formula, symmetry, system, method, remark, result, measured
MoSTe, -, "sheet, -1.5% biaxial strain in its plane", Stillinger-Weber (force field), -, strain energy E_s 4.772 meV atom⁻¹; average in-plane stress (tensile positive) -1.609 N/m, -
ordered Sn0.25Ge0.5Si0.25O2, No. 12, +1% axial strain along [001] at fixed cross-section, MACE-MPA-0 (machine-learned potential), -, strain energy E_s 0.900 meV atom⁻¹; longitudinal stress in uniaxial tension (+) or compression (−) 2.877 GPa, -
RuHfSr2O6, No. 87, -, revPBE, -, density of states within about 0.2 eV of the Fermi energy 0.281 states/eV per atom; spin polarization around the Fermi energy -99.02 %; maximum atom-resolved spin moment 1.345 Bohr magnetons, -
ordered In0.5Ga0.25Al0.25Sb0.25As0.75, No. 8, -1.5% uniaxial deformation along [100], PET-OMat-S (machine-learned potential), -, V/N 28 A^3/atom, -
WO2, R3m, -, rev-vdW-DF2, -, shear modulus (VRH average) 62.88 GPa; polycrystalline Young's modulus (Hill) 158.2 GPa; C11 528.0 GPa; C12 174.7 GPa; C13 13.04 GPa, -
silicon, No. 139, Immm starting geometry, DFT (LDA), -, density of states within about 0.2 eV of the Fermi energy 0.401 states/eV per atom; Fermi-surface average of v_F 17.69 10⁵ m/s; total energy with respect to the diamond structure 388.2 meV atom⁻¹, -
ordered In0.5Ga0.5S, No. 160, -, PBE+D3(BJ), -, harmonic average of the effective mass of holes over crystal directions 0.303 m_e; shear modulus (VRH average) 18.84 GPa; polycrystalline Young's modulus (Hill) 47.28 GPa; C11 89.96 GPa; C12 25.76 GPa, -
zinc-blende copper(I) bromide, -, starting from the zincblende phase, PET-MAD-S 1.6+D3(BJ) (machine-learned potential), -, structural energy difference relative to the P63/mmc form -45.49 meV atom⁻¹, -
Ni2SeO, P4/mmm, at 7.5 GPa, DFT-PBEsol, doubtful, net spin moment 0.0 μ_B/atom, -
zinc-blende aluminum phosphide, No. 216, -, DFT-PBEsol, -, calculated band-gap energy 1.5 eV, "band gap = 2.45 eV (300 K, indirect)"
FeCo, No. 65, -, DFT-PBEsol, -, spin polarization around the Fermi energy -64.21 %; maximum atom-resolved spin moment 2.520 Bohr magnetons, FeCo (Pm-3m): ordered moment = 2.9 μB (for Fe)
ordered ZrSe1.5Te0.5, -, freestanding sheet, PBE+D3(BJ), doubtful, electron work function 5.0 eV, -
monoclinic strontium carbide, -, -3% uniaxial deformation along [001], DFT (LDA), -, m_e* 0.48 m_e, -
ordered PbZr0.5Ti0.5O3, No. 123, -, WC, doubtful, harmonic average of the effective mass of holes over crystal directions 0.455 m_e, -
antifluorite Li2Se, Fm-3m, -, DFT-PBE, -, V/N 18 A^3/atom, volume = 18.05 Å³/atom (diffraction)
Sc5Si3, P63/mcm, -, PET-OMat-S (machine-learned potential), -, E_form -0.8 eV per atom, "formation enthalpy = -719.1 kJ/mol, or -0.9316 eV/atom (solute-solvent drop calorimetry at 1473 K)"
SrCd2Si2, P-3m1, on the lattice of SrAl2Si2, DFT-PBE, -, density of states within about 0.2 eV of the Fermi energy 0.577 states/eV per atom, -
ordered Sc0.75Al0.25N, No. 215, +0.75% uniaxial deformation along [110], DFT-r2SCAN, -, V/N 13 A^3/atom, -
ScLuLa2O6, No. 6, -, WC, doubtful: it includes the strain energy of another functional's geometry, E_form -3.6 eV per atom, -
Hf3TiNb2N6, C2/m, -1.5% uniaxial strain along [001], DFT-PBE, -, V/N 11 A^3/atom, -
baddeleyite-type TaNO, -, -3.6% axial strain along [001] at fixed cross-section, DFT-PBE, -, average nearest-neighbour interatomic distance 2.027 angstrom; distance from nitrogen to the closest atom in its first coordination shell 2.045 angstrom; distance from N to its farthest first-shell neighbor 2.124 angstrom, -
Ga2PCl, P-6m2, -, rev-vdW-DF2, -, calculated band-gap energy 0.8 eV, -
Na2NiCl4, I41/amd, spins ferromagnetic, DFT-HSE06, -, maximum atom-resolved spin moment 1.605 Bohr magnetons, -
scandium aluminate, No. 161, -, DFT-HSE06, -, calculated band-gap energy 6.6 eV, -